Calculations on monoclinic Sc4In3N7 (No. 12) with PBE yield a calculated largest eigenvalue gap in the neighborhood of the Fermi level of 0.532 eV and a calculated gap between the highest occupied and lowest unoccupied levels of 0.532 eV.
Measurements on bulk TiTe2 (P-3m1) find a band gap of 0 eV (metallic, no gap). With PBE+SOC, we obtain for a 2D form of rhombohedral titanium ditelluride (No. 160) (2 monolayers) a calculated band-gap energy of 0.00 eV.
Calculations on hexagonal Tl3Br2I (No. 187) with PBEsol (remark: without LO-TO splitting) yield a highest optical phonon frequency at Γ of 109 cm⁻¹.
Calculations on a neutral Si vacancy (site 1 of 4) in monoclinic Hf2ZrTiSi4 (No. 6) (pure-element reservoirs, 32-atom supercell) with PET-OMat-S (machine-learned potential) yield a defect formation enthalpy ΔH_f of 2.37 eV.
With LDA, we obtain for monoclinic Pd3PtGe4 (No. 6) a DOS near E_F (about ±0.4 eV) of 0.265 states/eV per atom and a mixing enthalpy with respect to Pnma PtGe and Pnma PdGe of -7.763 meV atom⁻¹.
Calculations on monoclinic Co3Cu2 (No. 12) with MEAM (force field) (remark: without LO-TO splitting) yield a highest optical phonon frequency at Γ of 260 cm⁻¹.
With PBE+D3(BJ), we obtain for monoclinic PdTa2S5Se (No. 8) an average interlayer spacing of 5.765 Å.
Calculations on a Ge atom occupying a Si lattice site (site 1 of 4) in monoclinic Ti3IrSi4 (No. 6) (substituted fraction x = 1/16) with r2SCAN yield a DOS near E_F (about ±0.4 eV) of 0.507 states/eV per atom.